DFT (PBEsol) predicts that BAl<sub>3</sub>N<sub>4</sub> [C2/m, #12] has a volume of 9.4 Å3/atom.

WC predicts that CuNaSe [P4/nmm, #129] has a volume of 18.5 Å3/atom. Measurements on it find a volume of 19.11 Å³/atom (diffraction).

MACE-MPA-0 (machine-learned potential) gives Ge5SiN8 [Pm] (-1% uniaxial strain along [010]) a volume of 12.2 Å3/atom.

DFT (PBEsol) predicts that HfTiCN [P4/mmm, #123] has a volume of 10.7 Å3/atom.

r2SCAN meta-GGA predicts that SnGeTe<sub>2</sub> [R-3m, #166] has a volume of 29.4 Å3/atom.

DFT (PBEsol) gives Al<sub>2</sub>Ga<sub>2</sub>AsSb<sub>3</sub> [Pm, #6] a volume of 27.3 Å3/atom.

r²SCAN+D3(BJ)-ATM predicts that rock-salt MgS [Fm-3m] (at 5 GPa) has a volume of 16.4 Å3/atom. Measurements on MgS (Fm-3m) at ambient pressure find a volume of 17.61 Å³/atom (diffraction).

DFT (PBE) predicts that NbWCSi [R3m, #160] (+2.4% isotropic strain within the (0001) plane) has a volume of 13.9 Å3/atom.

DFT (PBEsol) gives HfCu3 [P63/mmc] a volume of 14.0 Å3/atom.

DFT (PBE) gives Ni<sub>3</sub>CoSi<sub>8</sub> [Cmmm, #65] (+1% isotropic strain within the (001) plane) a volume of 13.3 Å3/atom.

DFT (PBE) predicts that HgAu<sub>5</sub>SbO<sub>6</sub> [P-31c, #163] has a volume of 15.3 Å3/atom.

SevenNet-0 (machine-learned potential) predicts that Tl2TeCl6 [Fm-3m] has a volume of 31.1 Å3/atom. In experiments on it, the volume is 28.68 Å³/atom (diffraction).

DFT-LDA predicts that GeBiSbS<sub>4</sub> [I-4m2, #119] has a volume of 22.5 Å3/atom.

optB88-vdW gives B<sub>2</sub>NP [P-6m2, #187] a volume of 12.5 Å3/atom.

PBE+D3 gives GaAl3N4 [Cm] (+0.5% biaxial strain in the (001) plane) a volume of 10.8 Å3/atom.

DFT (PBE) predicts that VO2 [I4/mmm] (spins alternating (001) planes) has a volume of 23.5 Å3/atom. Experimentally, VO2 (P21/c) has a volume of 9.79 Å³/atom (diffraction).

DFT (PBEsol) gives Y<sub>4</sub>As<sub>2</sub>S<sub>3</sub> [P-6m2, #187] a volume of 24.6 Å3/atom.

PBE+D3(BJ) predicts that SnCa<sub>6</sub>GeO<sub>2</sub> [P4/mmm, #123] (-1.2% isotropic strain within the (001) plane) has a volume of 20.8 Å3/atom.

DFT (PBEsol) predicts that Al<sub>4</sub>NiCu<sub>3</sub> [R3, #146] has a volume of 12.9 Å3/atom.

Stillinger-Weber (force field) predicts that Cd4SeSTe2 [Pm] (+1.2% biaxial strain parallel to (001)) has a volume of 30.4 Å3/atom.

DFT (PBE) predicts that Sr4AlVO8 [C2/m] has a volume of 13.2 Å3/atom.

DFT-LDA predicts that Ge9Si2C5 [Pm] has a volume of 16.4 Å3/atom.

PET-OMat-S (machine-learned potential) predicts that IrCaO<sub>3</sub> [Cmcm, #63] (at a pressure of 16 GPa) has a volume of 10.7 Å3/atom. As measured, IrCaO3 (Cmcm) at ambient pressure has a volume of 11.34 Å³/atom (diffraction).

DFT (PBEsol) predicts that NiPt<sub>3</sub>Co<sub>2</sub> [C2/m, #12] (-0.5% isotropic strain within the (001) plane) has a volume of 13.0 Å3/atom.